First-principles data

When Cu4CoSn2S7 in C2, #5 is calculated with PBEsol+DMFT (remark: not the ground state), the largest lasting moment of a d shell in the paramagnet is 2.824 μB and the largest instantaneous moment of a d shell is 2.871 μB.

We ran DFT-r2SCAN on FePt2Ni in P4/mmm, #123 (applied [110]–[001] shear of +6.75%) and found that its net magnetic moment is 1.28 μB/atom.

We ran AM05 on La2Pt4GaAl3 in P-4m2, #115 and found that its formation energy is -1.03 eV/atom.

We ran DFT-PBEsol on Sc6ZnS2 in P-6, #174 and found that its density of states within about 0.4 eV of the Fermi level is 1.031 states/eV per atom and its energy relative to the P-62m order with 0% unlike pairs is -78.03 meV/atom.

When SrAg2GeS2Se2 in P1 (-2% biaxial strain in the (010) plane) is calculated with DFT-PBEsol, the energy relative to the unstrained cell is 3.270 meV/atom and the mean in-plane stress, positive in tension is -1.073 GPa.

When SrLi2Pt in Cmcm, #63 is calculated with SOGGA, the formation energy is -0.35 eV/atom.

We ran DFT-r2SCAN on HgIn4P4Se in R3m, #160 (keeping the HgIn4P4S lattice) and found that its mean distance to the nearest neighbour is 2.527 Å and its mean distance from the Se site to its 4 nearest neighbours is 2.666 Å.

When CdBi2O4 in C2/m is calculated with DFT-HSE06, the volume is 16.4 Å³/atom. In the lab, CdBi2O4 (I41/amd) shows a volume of 17.49 Å³/atom (293 K, diffraction).

When Sc2TiVO6 in R3, #146 is calculated with MACE-MPA-0 (machine-learned potential) (remark: not the ground state), the volume is 11.5 Å³/atom.

We ran rev-vdW-DF2 on C5FeS5 in C2/c and found that its hole mass (harmonic mean over directions) is 1.965 m_e.

We ran DFT-HSE06 on CoNi3Cu4 in Cmm2, #35 (remark: doubtful: the cell isn't fully relaxed) and found that its formation energy is 0.00 eV/atom.

When In2GaAs3 in P-4m2, #115 is calculated with DFT-r2SCAN, the formation energy is -0.39 eV/atom.

When body-centered cubic elemental silicon in Im-3m, #229 is calculated with AM05, the density of states within about 0.2 eV of the Fermi level is 0.443 states/eV per atom and the mean Fermi velocity is 18.56 10⁵ m/s.

When Y5Mo2O12 in C2/m, #12 (under uniaxial strain of +3% in the [100] direction) is calculated with DFT-PBEsol, the largest spin moment on one atom is 0.315 μB, the energy relative to the unstrained cell is 7.809 meV/atom and the uniaxial stress, positive in tension is 6.686 GPa.

When Lu2CCl2 in R-3m (at 3 GPa) is calculated with HSE06+D3, the change in volume is -6.874 %.

We ran EAM (force field) on CoPtPd2 in Pmm2 and found that its shear modulus (Hill average) is 67.71 GPa, its Young's modulus (Hill average) is 185.8 GPa, its Poisson's ratio (Hill average) is 0.372, its longitudinal speed of sound in a polycrystal is 4.877 km/s, its transverse speed of sound in a polycrystal is 2.199 km/s and its elastic Debye temperature is 307.5 K.

We ran vdW-DF-cx on CaPbTe2 in P4/mmm (on the lattice of CaSnTe2) (remark: doubtful: the differences between the cells may be largely numerical noise or rounding) and found that its bulk modulus is 45 GPa.

When TiMoCo6 in P-6m2, #187 (under biaxial strain of -3% in the (0001) plane) is calculated with DFT (LDA), the density of states within about 0.2 eV of the Fermi level is 0.928 states/eV per atom.

We ran DFT-r2SCAN on PdCuZn4 in C2/m, #12 and found that its bulk modulus is 129 GPa.

When Cd4SSeTe2 in C2/m, #12 is calculated with DFT-PBEsol, the density of states within about 0.2 eV of the Fermi level is 0.285 states/eV per atom.

We ran DFT (LDA) on L12 Ni3Sn in Pm-3m, #221 and found that its computed band gap is 0.00 eV. Experimentally, Ni3Sn (P63/mmc) has a band gap of 0 eV (metallic, no gap).

We ran B1WC on InGaS2Se in Cmc21, #36 and found that its computed band gap is 2.33 eV.

When Li3AgF6 in R3, #146 is calculated with DFT-PBEsol, the volume is 10.5 Å³/atom.

We ran DFT-r2SCAN on face-centered cubic molybdenum and found that its lattice constant a is 3.992 Å, its density is 10.02 g/cm³ and its mean distance to the nearest neighbour is 2.823 Å. When Mo (Im-3m) is measured, the density is 10240 kg/m³.